Relaxed structures from a DFT study of B on Te's site in Te (P3121)

They can include metastable forms and reference structures, such as a clean host or a free molecule. Learned potentials proposed many of the starting structures, and made any amorphous part.

A periodic cell (BTe53, charge -3), relaxed in r2SCAN+rVV10 with forces of up to 0.31 eV/Å left:
54
Lattice="-13.4167 0 0 -6.7084 -11.6192 0 -6.7084 3.8731 11.8911" pbc="T T T"
Te -14.019 -8.813 0.042
Te -11.751 -4.861 0.038
Te -7.29 -4.885 0.026
Te -9.497 -8.764 0.105
Te -4.972 -1.083 0.077
Te -9.491 -1.026 0.07
Te -18.672 -9.329 0.344
Te -13.826 -0.861 0.272
B -19.688 -10.924 1.512
Te -16.886 -7.827 2.034
Te -12.256 -7.698 2.009
Te -7.717 -7.535 2.031
Te -14.628 -3.935 1.962
Te -9.998 -3.784 2.047
Te -5.477 -3.842 2.011
Te -7.637 0.039 2.012
Te -3.063 -0.021 2.057
Te -13.683 0.904 3.507
Te -14.053 -6.658 3.923
Te -9.479 1 3.917
Te -18.515 -6.708 4.019
Te -9.507 -6.617 3.967
Te -16.229 -2.897 4
Te -7.225 -2.793 3.954
Te -11.795 -2.736 3.958
Te -4.913 1.04 3.962
Te -14.047 -8.806 5.914
Te -18.647 -9.047 5.974
Te -22.911 -8.807 5.953
Te -16.324 -5.077 6.05
Te -20.703 -4.923 6.004
Te -11.813 -4.861 5.959
Te -9.507 -1.086 5.966
Te -18.414 -1.037 5.996
Te -14.114 -1.223 6.119
Te -16.776 -7.832 7.912
Te -21.155 -7.697 7.919
Te -12.3 -7.67 7.903
Te -12.292 0.055 7.887
Te -14.455 -3.927 8.025
Te -18.918 -3.843 7.975
Te -10.057 -3.82 7.989
Te -16.592 0.035 7.963
Te -7.793 0.033 7.96
Te -14.119 -6.605 9.769
Te -18.405 -6.753 9.925
Te -22.911 -6.695 9.908
Te -20.706 -2.811 9.914
Te -16.219 -2.825 9.942
Te -11.82 -2.768 9.906
Te -18.416 1.128 9.923
Te -13.999 1.127 9.868
Te -9.551 1.05 9.909
Te -9.764 -1.213 11.802

A periodic cell (BTe53, charge -3), relaxed in r2SCAN+rVV10 with forces of up to 0.31 eV/Å left:
54
Lattice="-13.4167 0 0 -6.7084 -11.6192 0 -6.7084 3.8731 11.8911" pbc="T T T"
Te -14.033 -8.829 0.011
Te -9.506 -8.725 0.043
Te -11.768 -4.871 0.001
Te -9.506 -1.051 0.041
Te -4.979 -1.056 0.039
Te -18.655 -9.458 0.448
Te -13.776 -0.907 0.367
B -19.678 -11.011 1.66
Te -14.629 -3.989 1.946
Te -16.873 -7.855 2.019
Te -12.263 -7.716 1.979
Te -7.733 -7.584 1.999
Te -5.494 -3.865 1.982
Te -10.004 -3.806 2
Te -7.659 0.022 1.988
Te -3.082 -0.011 2.024
Te -13.804 0.963 3.593
Te -14.063 -6.664 3.889
Te -9.521 -6.623 3.93
Te -7.24 -2.811 3.928
Te -11.775 -2.737 3.904
Te -9.489 0.983 3.905
Te -4.956 1.053 3.926
Te -18.516 -6.746 4.004
Te -16.226 -2.915 3.971
Te -22.954 -8.799 5.935
Te -14.068 -8.811 5.896
Te -11.823 -4.878 5.932
Te -18.614 -9.004 5.982
Te -16.295 -5.025 6.005
Te -20.717 -4.937 5.969
Te -9.522 -1.107 5.951
Te -18.435 -1.017 5.959
Te -14.059 -1.222 6.088
Te -16.718 -7.793 7.918
Te -21.176 -7.709 7.9
Te -12.351 -7.641 7.887
Te -18.931 -3.849 7.938
Te -7.809 0.023 7.94
Te -16.638 0.077 7.936
Te -12.266 0.058 7.895
Te -14.405 -3.849 7.992
Te -10.075 -3.848 7.97
Te -14.182 -6.589 9.731
Te -22.921 -6.708 9.896
Te -18.416 -6.737 9.893
Te -20.715 -2.834 9.883
Te -16.211 -2.77 9.886
Te -11.835 -2.845 9.924
Te -9.555 1.024 9.906
Te -18.445 1.143 9.898
Te -14.004 1.118 9.854
Te -9.776 -1.248 11.778
Te -14.001 -1.033 11.89
